Computed values

compound  symmetry  theory  shear elastic modulus [GPa]  Young's modulus [GPa]  Poisson's ratio  crystal density [g/cc]  bulk modulus [GPa]  universal elastic anisotropy (A_U)  lab value
VPd2Au6  C2/m  r2SCAN  39.0  108  0.38  16  155  0.74  -
CsRu2As2  I4/mmm  r2SCAN  23.4  59.4  0.27  6.61  43.1  1.4  -
Ca3Ir2Cu2Si4  Immm  r2SCAN  64.5  161  0.25  6.16  107  0.13  -
Tb2HfS5  Pnma  r2SCAN  50.5  128  0.27  6.71  92.2  0.10  -
PdC10N2H10I2  C2/m  r2SCAN+rVV10  4.0  10.5  0.33  2.71  8.7  12  -
Zr2Ni2Ga  P4/mbm  r2SCAN  58.6  155  0.32  7.65  147  0.12  -
Y3Zn11  Immm  r2SCAN  40.9  106  0.29  6.71  84.5  1.9  -
double perovskite Ba2ScTaO6  Fm-3m  r2SCAN  103  255  0.24  7.09  163  0.00  -
B1 YTe  -  r2SCAN+rVV10  25.9  69.0  0.33  6.22  69.0  7.9  bulk modulus = 67 GPa (powder, high-pressure energy-dispersive XRD)
La3Co4Ge4  I-43m  r2SCAN  54.4  137  0.26  7.60  96.1  0.10  -
Y2RhGa  P4/mmm  r2SCAN  34.4  91.3  0.33  6.79  86.9  0.19  -
Sc4InN2S  P-6m2  r2SCAN  87.1  212  0.22  4.66  124  0.01  -